Task: estimate the r2SCAN result for Ho3GaS6 (Cmc21).
Answer: formation energy -2.02 eV/atom

Task: estimate the r2SCAN+rVV10 result for TaNiAl (Cmcm).
Answer: formation energy -0.48 eV/atom

Q: What does r2SCAN+rVV10 give for Pb2Cu(OH)4Cl2 (P4mm)?
A: The formation energy is -1.18 eV/atom.

Task: estimate the r2SCAN+rVV10 result for NaTl$_2$VSe$_4$ (I$\bar{4}$, tetragonal).
Answer: formation energy -0.70 eV/atom

Task: estimate the r2SCAN result for NaLuW$_2$O$_8$ (sodium lutetium tungstate) (I$\bar{4}$, tetragonal).
Answer: formation energy -2.71 eV/atom

Q: What does r2SCAN+rVV10 give for TaIrSi (F-43m)?
A: The formation energy is -0.81 eV/atom.

Task: estimate the r2SCAN+rVV10 result for Sr$_3$Ir$_2$O$_9$ (Cm, monoclinic).
Answer: formation energy -1.95 eV/atom

Q: What does r2SCAN give for K$_2$HfSe$_3$ (C2/m, monoclinic) (treated as non-magnetic)?
A: The formation energy is -1.57 eV/atom.

Q: What does r2SCAN give for Sr(N$_3$)$_2$ (strontium azide) (P2$_1$/m, monoclinic)?
A: The formation energy is -0.21 eV/atom.
Experimentally, Sr(N3)2 (Fddd) has a formation enthalpy of 8.8 kJ/mol (298 K).

Task: estimate the PBE result for K$_2$PtBr$_6$ (potassium hexabromoplatinate(IV)) (P4/mnc, tetragonal).
Answer: formation energy -1.01 eV/atom
As measured, K2PtBr6 (Fm-3m) has a formation enthalpy of -1040 kJ/mol (single crystal, 298 K).

Q: What does r2SCAN+rVV10 give for CsCuSe (Cmce)?
A: The formation energy is -0.80 eV/atom.

Q: What does r2SCAN+rVV10 give for wolframite-type iron(III) niobate?
A: The formation energy is -2.39 eV/atom.

Task: estimate the r2SCAN result for MnCr5S8 (I-4m2).
Answer: formation energy -1.04 eV/atom

Task: estimate the r2SCAN result for Rb$_2$Mg$_3$SiAs$_4$ (C222, orthorhombic).
Answer: formation energy -0.70 eV/atom

Q: What does r2SCAN give for IrCu$_3$H$_6$ (P$\bar{3}$1c, trigonal)?
A: The formation energy is 0.12 eV/atom.

Task: estimate the r2SCAN+rVV10 result for PdF4 (Cmce).
Answer: formation energy -1.31 eV/atom

Q: What does r2SCAN give for Y$_{12}$Pd$_2$Pb$_3$ (I4/mmm, tetragonal)?
A: The formation energy is -0.47 eV/atom.

Q: What does optB88-vdW give for As2Se2S (Cmc21)?
A: The formation energy is -0.11 eV/atom.

Q: What does r2SCAN+rVV10 give for CsSiBr3 (Pmn21)?
A: The formation energy is -1.12 eV/atom.

Q: What does r2SCAN+U give for CaFe$_2$O$_4$ (calcium ferrite) (Pna2$_1$, orthorhombic)?
A: The formation energy is -2.03 eV/atom.
In the lab, CaFe2O4 (Pnma) shows a formation enthalpy of -1476.5 kJ/mol (298 K).

Q: What does r2SCAN+rVV10 give for Tl$_4$SnTe$_3$ (R$\bar{3}$m, rhombohedral)?
A: The formation energy is -0.28 eV/atom.

Task: estimate the r2SCAN result for BaS (barium sulfide) (P6$_3$/mmc, hexagonal).
Answer: formation energy -2.32 eV/atom
Experiment gives BaS (Fm-3m) a formation enthalpy of -460 kJ/mol (298 K, tabulated standard enthalpy).

Q: What does r2SCAN give for Li$_2$MnNiP$_2$ (P4/nmm, tetragonal)?
A: The formation energy is -0.66 eV/atom.

Task: estimate the r2SCAN result for B1 lanthanum bismuthide.
Answer: formation energy -1.31 eV/atom
As measured, LaBi (Fm-3m) has a formation enthalpy of -53 kcal/mol (NaCl type).